{"formula": "BrCs2I5Th", "sg": "I4mm", "case": "Rb substituting for Cs, 1 out of 8", "xc": "r2SCAN meta-GGA", "a-axis lattice constant [Å]": 8.598, "unit-cell parameter c [Å]": 11.81, "mean dopant–neighbour distance over the 12 closest atoms [Å]": 4.241, "atomic volume change ΔΩ/Ω0 [%]": -0.383}
{"formula": "B3CoW3", "sg": "Cmcm", "case": "Nb substituting for W (15-fold site), 1 out of 18", "xc": "r2SCAN meta-GGA", "a-axis lattice constant [Å]": 3.172, "b-axis lattice constant [Å]": 8.426, "unit-cell parameter c [Å]": 10.74, "mean dopant–neighbour distance over the 15 closest atoms [Å]": 2.619, "atomic volume change ΔΩ/Ω0 [%]": 0.420}
{"formula": "PdS8Ti4", "sg": "C2/m", "case": "Cl substituting for S (site 1 of 3), 1 out of 16", "xc": "r2SCAN meta-GGA", "a-axis lattice constant [Å]": 11.90, "b-axis lattice constant [Å]": 6.846, "unit-cell parameter c [Å]": 8.576, "mean dopant–neighbour distance over the 4 closest atoms [Å]": 2.651, "atomic volume change ΔΩ/Ω0 [%]": 1.071}
{"formula": "Au3Ni", "sg": "P4/mmm", "case": "Cu substituting for Au (next to 12 Au), 1 out of 24", "xc": "r2SCAN meta-GGA", "a-axis lattice constant [Å]": 2.911, "unit-cell parameter c [Å]": 7.346, "mean dopant–neighbour distance over the 12 closest atoms [Å]": 2.862, "atomic volume change ΔΩ/Ω0 [%]": -1.037}
{"formula": "BaIr2Ga3", "sg": "Cmcm", "xc": "r2SCAN meta-GGA", "a-axis lattice constant [Å]": 10.65, "b-axis lattice constant [Å]": 7.765, "unit-cell parameter c [Å]": 5.688}
{"formula": "In3IrRhTi3", "sg": "P3", "xc": "r2SCAN meta-GGA", "a-axis lattice constant [Å]": 7.314, "unit-cell parameter c [Å]": 3.044}
{"formula": "CuGeZr", "sg": "I4/mmm", "case": "In substituting for Ge, 1 out of 10", "xc": "r2SCAN meta-GGA", "a-axis lattice constant [Å]": 3.828, "unit-cell parameter c [Å]": 13.61, "mean dopant–neighbour distance over the 9 closest atoms [Å]": 2.764, "atomic volume change ΔΩ/Ω0 [%]": 1.734}
{"formula": "S2Se6TaW3", "sg": "P-6m2", "case": "Sb substituting for Se (site 2 of 3), Sb doping level: 4.17%", "xc": "r²SCAN+D3(BJ)", "a-axis lattice constant [Å]": 3.310, "unit-cell parameter c [Å]": 25.75, "mean dopant–neighbour distance over the 3 closest atoms [Å]": 2.746, "atomic volume change ΔΩ/Ω0 [%]": 0.584}
{"formula": "GaIn3N5Sc", "sg": "R3m", "xc": "r2SCAN meta-GGA", "a-axis lattice constant [Å]": 3.449, "unit-cell parameter c [Å]": 42.25}
{"formula": "Mg2AgAlS4", "sg": "I-42m", "case": "Na substituting for Mg, 1 in 10", "xc": "r2SCAN meta-GGA", "a-axis lattice constant [Å]": 5.745, "unit-cell parameter c [Å]": 10.76, "mean dopant–neighbour distance over the 4 closest atoms [Å]": 2.653, "atomic volume change ΔΩ/Ω0 [%]": 1.071}
{"formula": "CGe3Si4", "sg": "Pmm2", "xc": "r2SCAN meta-GGA", "a-axis lattice constant [Å]": 3.695, "b-axis lattice constant [Å]": 7.454, "unit-cell parameter c [Å]": 5.233}
{"formula": "CsCl-type ruthenium monosilicide", "sg": "Pm-3m", "case": "In substituting for Ru, 1 out of 16", "xc": "r2SCAN meta-GGA", "a-axis lattice constant [Å]": 2.943, "mean dopant–neighbour distance over the 8 closest atoms [Å]": 2.671, "atomic volume change ΔΩ/Ω0 [%]": 2.748}
{"formula": "Ca3Ga9Zn2", "sg": "C2/m", "case": "In substituting for Ga (12-fold site), 1 out of 18", "xc": "r2SCAN meta-GGA", "a-axis lattice constant [Å]": 13.53, "b-axis lattice constant [Å]": 9.806, "unit-cell parameter c [Å]": 4.306, "mean dopant–neighbour distance over the 12 closest atoms [Å]": 3.068, "atomic volume change ΔΩ/Ω0 [%]": 1.550}
{"formula": "AsCdISr", "sg": "R-3m", "xc": "HSE06+D3", "a-axis lattice constant [Å]": 4.516, "unit-cell parameter c [Å]": 44.43, "mass density [g cm⁻³]": 5.103, "average distance from each atom to its closest neighbor [Å]": 2.980, "average interlayer spacing [Å]": 14.81}
{"formula": "Pt3Te8", "sg": "R-3", "xc": "r2SCAN meta-GGA", "a-axis lattice constant [Å]": 9.473, "unit-cell parameter c [Å]": 11.08}
{"formula": "CdMgP4Si2", "sg": "I-4", "case": "Ga substituting for Cd, 1 out of 4", "xc": "r2SCAN meta-GGA", "a-axis lattice constant [Å]": 5.691, "unit-cell parameter c [Å]": 10.24, "mean dopant–neighbour distance over the 4 closest atoms [Å]": 2.441, "atomic volume change ΔΩ/Ω0 [%]": -1.241}
{"formula": "C3HfNb2W", "sg": "R3m", "case": "Zr substituting for Nb (3-fold site), 1 out of 14", "xc": "r2SCAN meta-GGA", "a-axis lattice constant [Å]": 3.160, "unit-cell parameter c [Å]": 30.48, "mean dopant–neighbour distance over the 3 closest atoms [Å]": 2.257, "atomic volume change ΔΩ/Ω0 [%]": 0.665}
{"formula": "filled skutterudite P12Ru4Y", "case": "Cl substituting for P, 1 out of 24", "xc": "r2SCAN meta-GGA", "a-axis lattice constant [Å]": 8.093, "mean dopant–neighbour distance over the 4 closest atoms [Å]": 2.551, "atomic volume change ΔΩ/Ω0 [%]": 1.555}
{"formula": "GaIn2P2Sb", "sg": "Cm", "xc": "r2SCAN meta-GGA", "a-axis lattice constant [Å]": 13.99, "b-axis lattice constant [Å]": 4.197, "unit-cell parameter c [Å]": 5.975}
{"formula": "AlIn2P3", "sg": "P21", "xc": "GGA-PBEsol", "a-axis lattice constant [Å]": 4.050, "b-axis lattice constant [Å]": 6.634, "unit-cell parameter c [Å]": 10.73}
{"formula": "Mg5ZnGa2", "sg": "P63/mmc", "xc": "r2SCAN meta-GGA", "a-axis lattice constant [Å]": 4.619, "unit-cell parameter c [Å]": 17.53}
{"formula": "In3Pd7", "sg": "C2/m", "xc": "r2SCAN meta-GGA", "a-axis lattice constant [Å]": 14.48, "b-axis lattice constant [Å]": 4.117, "unit-cell parameter c [Å]": 5.670, "mass density [g cm⁻³]": 11.11, "average distance from each atom to its closest neighbor [Å]": 2.750, "lattice angle β of the conventional cell [deg]": 105.5}
{"formula": "Al8AsP7", "sg": "Pm", "xc": "r2SCAN meta-GGA", "a-axis lattice constant [Å]": 6.739, "b-axis lattice constant [Å]": 3.891, "unit-cell parameter c [Å]": 12.91}
{"formula": "Nb3Rh", "sg": "Pm-3n", "expt.": "a = 5.132 Å", "xc": "r2SCAN meta-GGA", "a-axis lattice constant [Å]": 5.149}
{"formula": "orthorhombic LaTiO3", "sg": "Pnma", "case": "Ni substituting for Ti, 1 in 8", "xc": "r2SCAN meta-GGA", "a-axis lattice constant [Å]": 5.595, "b-axis lattice constant [Å]": 7.892, "unit-cell parameter c [Å]": 5.589, "mean dopant–neighbour distance over the 6 closest atoms [Å]": 2.072, "atomic volume change ΔΩ/Ω0 [%]": 0.465}
{"formula": "CoSiTa", "sg": "Pnma", "case": "Hf substituting for Ta, 1 out of 8", "xc": "r2SCAN meta-GGA", "a-axis lattice constant [Å]": 6.201, "b-axis lattice constant [Å]": 3.647, "unit-cell parameter c [Å]": 6.986, "mean dopant–neighbour distance over the 11 closest atoms [Å]": 2.750, "atomic volume change ΔΩ/Ω0 [%]": 1.011}
{"formula": "Co5Ni2Rh", "sg": "Pmmn", "xc": "r2SCAN meta-GGA", "a-axis lattice constant [Å]": 4.059, "b-axis lattice constant [Å]": 10.10, "unit-cell parameter c [Å]": 4.334}
{"formula": "chalcopyrite cadmium silicon arsenide", "expt.": "a = 5.885, c = 10.881 Å (experimental value quoted from earlier work), density 5.12 g/cm³ (chalcopyrite, X-ray density, X-ray diffraction)", "xc": "HSE06 hybrid DFT", "a-axis lattice constant [Å]": 5.912, "unit-cell parameter c [Å]": 10.94, "mass density [g cm⁻³]": 5.042, "average distance from each atom to its closest neighbor [Å]": 2.434, "mean nearest-neighbour (NN) distance of arsenic for a coordination number of 4 [Å]": 2.506}
{"formula": "Cd3PbSe2Te2", "sg": "Pm", "xc": "HSE06 hybrid DFT", "a-axis lattice constant [Å]": 7.618, "b-axis lattice constant [Å]": 4.593, "unit-cell parameter c [Å]": 8.378}
{"formula": "Co3PdPt", "sg": "R3m", "xc": "GGA-PBEsol", "a-axis lattice constant [Å]": 2.628, "unit-cell parameter c [Å]": 31.33, "mass density [g cm⁻³]": 12.72, "average distance from each atom to its closest neighbor [Å]": 2.526, "minimum interatomic distance [Å]": 2.401}
{"formula": "LaB2C", "sg": "R-3m", "case": "Ta substituting for La (3-fold site), 1 in 6", "xc": "r2SCAN meta-GGA", "a-axis lattice constant [Å]": 6.642, "unit-cell parameter c [Å]": 11.54, "mean dopant–neighbour distance over the 3 closest atoms [Å]": 2.178, "atomic volume change ΔΩ/Ω0 [%]": -5.553}
{"formula": "Cs2K2O4Os", "sg": "C2/m", "case": "In substituting for Os, 1 out of 4", "xc": "r2SCAN meta-GGA", "a-axis lattice constant [Å]": 9.351, "b-axis lattice constant [Å]": 6.512, "unit-cell parameter c [Å]": 6.799, "mean dopant–neighbour distance over the 4 closest atoms [Å]": 2.111, "atomic volume change ΔΩ/Ω0 [%]": 1.772}